First-principles data

Nb2Co3 in I4/mmm, in the Nb2Ru3 lattice by r2SCAN meta-GGA → computed E_g 0.00 eV
Ge2SeTe in P21/m, +3.38% shear strain between [100] and [010] by GW (G₀W₀@PBE) (remark: doubtful: the step to a band edge, which was taken from another method's bands, may not hold here) → computed E_g 0.36 eV
RbUO3Cl in P2_1/m, +3% uniaxial strain parallel to [100] by PBEsol+SOC → mean atomic volume 21.1 A^3/atom; vs experiment: unstrained RbUO3Cl (P21/m): volume = 20.88 Å³/atom (296 K, diffraction)
indium beta-alumina (InAl11O17), +1% (10-10) biaxial strain by r²SCAN+rVV10 → mean atomic volume 10.8 A^3/atom
Ne in Im-3m, at 2 GPa by r²SCAN+D3(BJ) → computed E_g 13.67 eV; vs experiment: Ne (fcc, Fm-3m) at ambient pressure: band gap = 21.69 eV
Sr3Ga in P4/mmm by DFT (PBEsol) → bulk elastic modulus 19 GPa
VFe5S8 in Pm by PET-OMat-S (machine-learned potential) → mean atomic volume 15.8 A^3/atom
C3H6Se in P2_1/c by DD-r²SCANH → computed E_g^dir 5.960 eV
Mn3Co3Ni4 in P3m1 by MACE-MPA-0 (machine-learned potential) → mean atomic volume 10.9 A^3/atom
Sc2FeVO6 in R3, -0.8% biaxial strain in the (0001) plane by HSE06 hybrid DFT → largest local spin magnetic moment μ_spin 4.132 μ_B, strain energy 1.712 meV per atom, half-trace of the in-plane stress tensor (compression negative) -3.190 GPa
C15H7Cl2N4O2 in P21/c, at 2 GPa by HSE06+D3(BJ) (remark: doubtful: the cell isn't fully relaxed) → computed E_g^dir 0.740 eV, hole eff. mass (directional harmonic avg.) 1.183 m₀
Cd3SnSi2O8 in C2/m by SevenNet-l3i5 (machine-learned potential) (remark: without LO-TO splitting) → maximum zone-center phonon frequency (no LO-TO splitting) 863 1/cm
MgCu2SiS4 in I-42m by DFT-LDA → computed E_g 1.61 eV; vs experiment: MgCu2SiS4 (Pmn21): band gap = 3.2 eV (powder, UV/Vis/NIR diffuse reflectance)
Pt4Cu3AgSb8 in P-3m1 by DFT (PBEsol) → electronic density of states near the Fermi level (within about 0.4 eV) 0.383 states/eV per atom
YRu3AlSn in P6_3/mmc, +3.6% (0001) biaxial strain by HSE06 hybrid DFT → electronic density of states near the Fermi level (within about 0.4 eV) 0.642 states/eV per atom
TaTiRu2 in P4/mmm by DFT (PBEsol) → electronic density of states near the Fermi level (within about 0.2 eV) 1.001 states/eV per atom, Fermi-surface average of v_F 3.223 10⁵ m/s